Q: What does r²SCAN+D3(BJ) give for Cu1 Sb1 Se1 (#62)?
A: The computed band-gap energy is 0.00 eV.

Q: What does PBEsol give for B1 C7 Nb4 (#187)?
A: The computed band-gap energy is 0.00 eV.

Task: estimate the HISS result for the (110) surface of Zr4NiZn3 (P4/mmm) (6.9 Å film) (remark: doubtful: it includes the strain energy of another functional's geometry).
Answer: specific surface energy 1.83 J/m2

Q: What does HSE06 give for Sn substituting for Al in L21 VNi$_{2}$Al (1 out of 8) (remark: doubtful: it includes the strain energy of another functional's geometry)?
A: The substitution energy is 0.77 eV.

Q: What does LDA give for a neutral N-on-Ga antisite defect (site 1 of 3) in C1 Ga3 N3 Si1 (#6) (32 atoms per supercell) (remark: doubtful)?
A: The computed max. energy gap near E$_{F}$ is 0.513 eV.

As measured, Sr3SiO (Pnma) has a band gap of 0.84 eV (powder, diffuse reflectance).
Task: estimate the PBEsol result for orthorhombic inverse perovskite Sr$_{3}$SiO.
Answer: computed band-gap energy 0.28 eV

Q: What does r2SCAN give for a (11$\bar{2}$0) slab of Cu1 F6 Mg1 Na1 (#149) (7.7 Å thick film) (remark: doubtful: the run may have ended in a false, metastable or unconverged electronic or spin state)?
A: The largest on-site spin moment is 1.223 Bohr magnetons.

Task: estimate the r²SCAN+D3(BJ) result for Cd1 O4 Sn1 Zn2 (#6).
Answer: lattice parameter a 4.819 Å, unit-cell parameter b 3.343 Å and unit-cell parameter c 7.218 Å

Q: What does TASK give for B substituting for Be in Be1 Se4 Zn3 (#121) (1 out of 4)?
A: The computed max. energy gap near E$_{F}$ is 2.903 eV and the computed occupied-unoccupied gap is 0.000 eV.

Task: estimate the HSE06 result for a neutral Au-on-Sr antisite defect in Au6 Ga2 Sr1 (#12) (36 atoms per supercell).
Answer: electronic DOS in a window of about ±0.4 eV centered on the Fermi energy 0.292 states/eV per atom

Task: estimate the LDA result for a 2D sheet of orthorhombic SiAs$_{2}$ (#55) (2-layer-thick film).
Answer: ionization potential 5.18 eV

Task: estimate the HSE12s result for Cr2 Rh1 (#227).
Answer: electronic DOS in a window of about ±0.4 eV centered on the Fermi energy 0.457 states/eV per atom

Q: What does SCAN give for Ge1 Mg1 O3 Sn1 (#8)?
A: The harmonic average of the effective mass of holes over crystal directions is 1.813 m_0 and the median optical transition energy is 5.436 eV.

Task: estimate the PBEsol result for a (0001) slab of La2 P1 Pd6 (#166) (11.3 Å thick film).
Answer: vacuum work function 4.30 eV

Task: estimate the HISS result for the neutral Te vacancy (site 4 of 4) in a sheet of Ga6 S1 Se1 Te4 (60 atoms per supercell) (remark: doubtful).
Answer: ionization potential 6.02 eV

Q: What does LC-ωPBE give for Cu substituting for Pb in O3 Pb1 Zr1 (#74) (1 out of 8) (remark: doubtful)?
A: The computed max. energy gap near E$_{F}$ is 5.496 eV.

Task: estimate the r2SCAN result for Al substituting for In (site 3 of 3) in NiIn6 (P4/mmm) (1 in 24) (remark: doubtful: the cells may differ in a second way, such as a distortion that only some of them made, so their differences needn't come from the stated change).
Answer: lattice parameter a 4.413 Å, unit-cell parameter c 8.344 Å and relative change in volume per atom -0.591 %

Q: What does HSE06 give for a (0001) slab of Hf3 In3 Zr1 (#176) (10.0 Å thick film) (remark: doubtful: it includes the strain energy of another functional's geometry)?
A: The specific surface energy is 1.34 J/m2.

Task: estimate the HSE06 result for the neutral Ga vacancy (site 1 of 2) in Al1 Ga4 In1 Sb6 (#3) (24 atoms per supercell).
Answer: computed max. energy gap near E$_{F}$ 0.549 eV and computed occupied-unoccupied gap 0.000 eV

Q: What does HSE06 give for neutral interstitial Ni in Ga8 Mg1 Ni6 (#148) (30 atoms per supercell)?
A: The electronic DOS in a window of about ±0.4 eV centered on the Fermi energy is 0.254 states/eV per atom.

Task: estimate the HSE06 result for a neutral C-on-N antisite defect (site 2 of 3) in C3 N3 Ti4 V2 (#156) (48 atoms per supercell) (remark: doubtful: the cells may differ in a second way, such as a distortion that only some of them made, so their differences needn't come from the stated change).
Answer: electronic DOS in a window of about ±0.4 eV centered on the Fermi energy 0.316 states/eV per atom

Task: estimate the r²SCAN+rVV10 result for a (101) slab of Ca1 Cu4 Ni2 (#139) (3.8 Å thick film).
Answer: vacuum work function 4.82 eV

Task: estimate the PET-OMat-S (machine-learned potential) result for Au1 In3 Ni8 Zn4 (#71).
Answer: atomic volume 13.7 Å³ per atom

Task: estimate the r²SCAN+SOC result for Ir1 Si3 Th1 (#107).
Answer: electronic DOS in a window of about ±0.4 eV centered on the Fermi energy 0.349 states/eV per atom

Q: What does HSE06 give for a (100)-oriented film of Ca1 Ir1 P1 (thickness ≈ 8 Å, indices referred to the ordered cell, Ba substituted for the outermost Ca)?
A: The electronic DOS in a window of about ±0.2 eV centered on the Fermi energy is 0.326 states/eV per atom, the spin polarisation near the Fermi level is 26.72 % and the largest on-site spin moment is 0.105 Bohr magnetons.

Task: estimate the r2SCAN result for Cd3 Hg1 Mg2 O6 (#1).
Answer: average bond length from Cd to its 4 closest atoms 2.214 Å

Q: What does PET-OMAD-S (machine-learned potential) give for Pb substituting for Al in Al12 W1 (#204) (1 out of 24)?
A: The substitution energy is 1.28 eV.

Task: estimate the HSE06 result for Nb1 W1 (#227).
Answer: computed band-gap energy 0.00 eV

Task: estimate the r2SCAN result for a (11$\bar{2}$0) slab of In2 Mg2 Sr1 Zn2 (#166) (11.5 Å thick film).
Answer: computed band-gap energy 0.00 eV

Task: estimate the PBEsol result for the (110) surface of Co4Ni3 (Immm) (10.0 Å film).
Answer: total magnetic moment per atom 1.25 μB/atom

Q: What does LDA give for the (001) surface of NbO2 (P21/c) (10.1 Å film) (remark: doubtful: it includes the strain energy of another functional's geometry)?
A: The specific surface energy is 1.24 J/m2.

Task: estimate the LDA result for a (100) slab of ordered GaAs$_{0.8}$Sb$_{0.2}$ (#82) (18.2 Å thick film) (remark: doubtful: it includes the strain energy of another functional's geometry).
Answer: specific surface energy 1.04 J/m2